We ran r2SCAN on NiSi35C36 (space group P3m1, trigonal) and found that its formation energy is -0.23 eV per atom. We ran HSE06 on ferric titanate (space group Cmcm, orthorhombic) and found that its volume is 11.3 Å³ per atom. As measured, it has a volume of 11.32 Å³/atom (diffraction). When Ti4CN2 (space group Cmcm, orthorhombic) is calculated with r2SCAN+rVV10, the formation energy is -1.48 eV per atom. When the (100) Ag2CdGeS4 surface (space group Pc, monoclinic) is calculated with r2SCAN+rVV10, the surface energy is 0.54 J/m². We ran r2SCAN on the (31-1) Zn2Sn2Sb3P surface (space group C2, monoclinic) and found that its surface energy is 0.51 J/m². We ran r2SCAN on Zr2RuOs (space group Fm-3m, cubic) and found that its bulk modulus is 206 GPa. We ran r2SCAN on the (110) surface of Mg7SiN6 (space group Ibam) and found that its surface energy is 1.60 J/m². We ran r2SCAN on Zr4Co7Ga6 (space group Im-3m, cubic) and found that its shear modulus is 75 GPa and its Young's modulus is 191 GPa. When La(CN2)Cl (space group P2_1/m, monoclinic) is calculated with r2SCAN+rVV10, the formation energy is -1.53 eV per atom. We ran r2SCAN on the (110) surface of Y2Ru (space group I4/mcm) and found that its work function is 2.80 eV. We ran r2SCAN on OsSbS (space group P2_1/c, monoclinic) and found that its magnetic moment is 0.00 μB per atom. When the (100) surface of Bi25GaO39 (space group P1) is calculated with r2SCAN, the surface energy is 0.53 J/m². We ran r2SCAN on silicon monoselenide (space group Pmna, orthorhombic) and found that its calculated band gap is 0.63 eV. When Sr3Ca2Bi3 (space group P6_3/mcm, hexagonal) (compare: mixture) is calculated with PBEsol, the volume in PBEsol is 34.56 Å³ per atom, the formation energy in PBEsol is -0.911 eV per atom and the largest moment on an atom in PBEsol is 0.06 μB. We ran HSE06 on BiMg7Ta16O48 (space group Fmmm, orthorhombic) and found that its formation energy is -2.88 eV per atom. We ran r2SCAN+U on ZrV2O6 (space group Cm, monoclinic) and found that its magnetic moment is 0.00 μB per atom. We ran r2SCAN on RbZn4As3 (space group P4/mmm, tetragonal) and found that its magnetic moment is 0.00 μB per atom. We ran r2SCAN on TiGaAl2 (space group I4/mmm, tetragonal) and found that its density is 4.56 g/cm³, its energy above competing phases is -2 meV/atom, its cohesive energy is 4.12 eV/atom and its states at Fermi level is 0.36 per eV per atom. We ran r2SCAN on LaFeGe3 (space group I4mm) and found that its bulk modulus is 85 GPa. When Ta2Ni3Ru3 (space group Pmmm, orthorhombic) is calculated with r2SCAN, the calculated band gap is 0.00 eV. We ran r2SCAN on the (001) BaNi3Si2 surface (space group C2/m, monoclinic) (no spin) and found that its work function is 1.68 eV. When Fe7Al3 (space group R-3m, rhombohedral) is calculated with r2SCAN, the formation energy is -0.14 eV per atom. We ran r2SCAN on the (001) SrCu2GeS4 surface (space group I-42m, tetragonal) and found that its surface energy is 0.31 J/m². We ran r2SCAN on MnGaAl (space group P4/nmm, tetragonal) and found that its formation energy is -0.18 eV per atom. When NaGdCu6O8 (space group Pm-3, cubic) is calculated with r2SCAN+U, the volume is 10.7 Å³ per atom. We ran HSE06 on PbGa2O4 (space group Ama2, orthorhombic) and found that its volume is 15.4 Å³ per atom. When it is measured, the volume is 15.07 Å³/atom (diffraction). We ran r2SCAN+rVV10 on AgHg2AlS4 (space group I-42m, tetragonal) and found that its hole mass in the lightest direction is 1.42 mₑ, its hole mass in the heaviest direction is 2.48 mₑ, its distance from the holes' edge to the other spin's is 0.00 eV and its holes' distance to the next band at their edge is 0.95 eV. We ran a hydrogen-like model (on r2SCAN's band mass) on a S_Ge center in In2GeSe (space group I-42d, tetragonal) (remark: a hydrogen-like estimate) and found that its defect's donor level by HSE06, below the conduction-band bottom is 0.00 eV and its defect's deepest level by HSE06, from the nearer band edge is 0.01 eV. When Pd7In (space group I4/mmm, tetragonal) is calculated with revTPSS, the formation energy is -0.26 eV per atom. When potassium trisulfide (space group Cmc2_1, orthorhombic) is calculated with HSE06, the calculated least direct gap is 2.42 eV. We ran r2SCAN on Zr2Be2In (space group P-3m1, trigonal) and found that its density is 5.74 g/cm³, its energy above competing phases is 558 meV/atom, its cohesive energy is 4.08 eV/atom and its states at Fermi level is 0.69 per eV per atom. We ran r2SCAN on Ag16Hg8Ge7RuS32 (space group P1) and found that its magnetic moment is 0.00 μB per atom.